Simulation summary

rMS-RPBEl run on CuGaSe2 [P-4m2, tetragonal] finished: average volume per atom = 22.2 Å3/atom; vs expt.: CuGaSe2 (I-42d): volume 21.76 Å³/atom (293 K, diffraction)
hybrid DFT (HSE06) run on Ag2TeI4 [I4/m, tetragonal], (100) in-plane biaxial strain of -0.8% finished: calculated electronic band gap = 2.43 eV
DFT (r2SCAN) run on AgCu2Sn2 [P-6m2] finished: ρλ product along [001] = 11.68 10⁻¹⁶ Ω m²
SevenNet-0+D3(BJ) (machine-learned potential) run on Hf2SnS4Se2 [Cm, monoclinic] finished: Hill-averaged shear modulus G_H = 20.61 GPa, isotropic Young's modulus in the Voigt–Reuss–Hill (VRH) scheme = 52.73 GPa, Poisson's ratio from the Hill-averaged bulk and shear moduli = 0.279
PBEsol+DMFT run on Rh5Co [P4/mmm, tetragonal], external pressure of 1.5 GPa finished: largest screened d-shell local moment in the paramagnetic phase = 0.892 μB, max. d-shell μ_inst = 1.719 μB, mass enhancement m*/m = 1.610
BLYP run on CaZnGa2Al [I-4m2, tetragonal], (001) in-plane biaxial strain of +3% finished: average volume per atom = 21.8 Å3/atom
r2SCAN+D3(BJ) run on PtPdSe4 [C2/m, monoclinic] finished: unit cell dimension a = 11.90 Å, b = 3.744 Å, unit-cell parameter c = 6.484 Å, calculated density = 8.456 g/cc, mean nearest-neighbour (NN) spacing = 2.512 Å, interaxial angle β in the conventional cell = 123.0 deg
DFT (r2SCAN) run on Cu10AgAu [C2/m, monoclinic] finished: formation energy per atom = 0.02 eV/atom